DFT results

vacancy-ordered double perovskite Cs2HfCl6 was studied in HISS, where its calculated bandgap equals 6.33 eV. Measurements on Cs2HfCl6 (Fm-3m) find an optical gap of 5.6 eV (powder, photoluminescence excitation maximum of the intrinsic 375 nm emission).
Ca3LaFe4C4 (space group I4mm, tetragonal) (-1% biaxial strain in the (100) plane) was studied in HISS, where its calculated bandgap equals 0.00 eV.
Within DFT-LDA, FeB-type TiSi (space group Pnma, orthorhombic) (-1% biaxial strain in the (001) plane) is found to have a calculated bandgap of 0.00 eV. Experimentally, unstrained TiSi (Pnma) has a band gap of 0 eV (metallic, no gap).
MgCdPb2As4 (space group I-4, tetragonal) (on the lattice of MgCdPb2P4) was studied in DFT (PBEsol), where its calculated bandgap equals 0.00 eV.
Within HSE06 hybrid DFT, B4PAs2Sb (space group Pmm2, orthorhombic) is found to have a calculated bandgap of 1.26 eV.
Within HSE12, Lu4C2SSe (space group P-6m2, hexagonal) (on the lattice of Sc4C2SSe) is found to have a calculated bandgap of 0.00 eV.
Ba4SnSiSe8 (space group Pm, monoclinic) was studied in r2SCAN meta-GGA, where its calculated bandgap equals 2.04 eV.
Within HISS, Li3UO4 (space group I4/mmm, tetragonal) (+3% uniaxial strain along [100], other dimensions held) is found to have a calculated bandgap of 5.17 eV.
Within HSE06 hybrid DFT, NiWO4 (space group P2/c, monoclinic) (+3% biaxial strain in the (100) plane) (remark: not the ground state) is found to have a calculated bandgap of 3.64 eV. Experimentally, NiWO4 (P2/c) has an optical gap of 3.0 eV (from a Tauc plot that assumes an indirect gap, at room temperature, by optical absorption, on a platelet of compacted powder).
Within HSE06 hybrid DFT, beta-Co2As2O7 (at 5 GPa) is found to have a calculated bandgap of 3.69 eV.
Within HSE06 hybrid DFT, HfTa2NbC4 (space group Pmmm, orthorhombic) is found to have a calculated bandgap of 0.00 eV.
CoPt7 (space group I4/mmm) was studied in WC, where its calculated bandgap equals 0.00 eV.
Within M08-SO, ordered Li3Sb0.5As0.5 (space group P4/mmm, tetragonal) is found to have a calculated bandgap of 3.65 eV.
Within PBEsol+D3, Ga3Al2Bi3Sb2 (space group C2, monoclinic) is found to have a calculated bandgap of 0.00 eV.
CaCdO2 (space group P4/mmm) was studied in HSE12, where its calculated bandgap equals 2.19 eV. Experiment gives Cd0.5Ca0.5O (alloy, Fm-3m) an optical gap of 2.83 eV.
Ag2MnPbTe4 (space group I-42m, tetragonal) was studied in PBEsol+SOC, where its calculated bandgap equals 0.00 eV.
CdHg3ZnS5 (space group R3m, rhombohedral) (at 0.5 GPa) was studied in r2SCAN50, where its calculated bandgap equals 3.36 eV.
Within RS-DDH, Na3LiSr2Se4 (space group Cm, monoclinic) is found to have a calculated bandgap of 4.09 eV.
Within HSE06 hybrid DFT, Ti2SSeTe2 (space group P3m1) (-3.6% biaxial strain in the (0001) plane) is found to have a calculated bandgap of 0.00 eV.
PtS (space group P42/m, tetragonal) (+0.75% biaxial strain in the (001) plane) was studied in HISS+SOC, where its calculated bandgap equals 1.88 eV. In experiments on unstrained PtS (P42/mmc), the band gap is 1.4 eV (powder, diffuse reflectance).
Within DD-r2SCANH, Sc2AlGaN4 (space group C2/m, monoclinic) (+2.4% biaxial strain in the (001) plane, other dimensions held) is found to have a calculated bandgap of 2.52 eV.
GaSbTeO6 (space group P312) was studied in r2SCAN meta-GGA (remark: doubtful: two programs disagree under PBEsol), where its calculated bandgap equals 1.44 eV.
Within TPSSh, LN-type ZnTiO3 (-4.5% uniaxial strain along [0001], other dimensions held) is found to have a calculated bandgap of 3.97 eV. Experimentally, unstrained ZnTiO3 (R-3) has a band gap of 3.1 eV.
ZrTa2W3 (space group P4/mmm, tetragonal) (on the lattice of ZrTa2Nb3) was studied in HSE03, where its calculated bandgap equals 0.00 eV.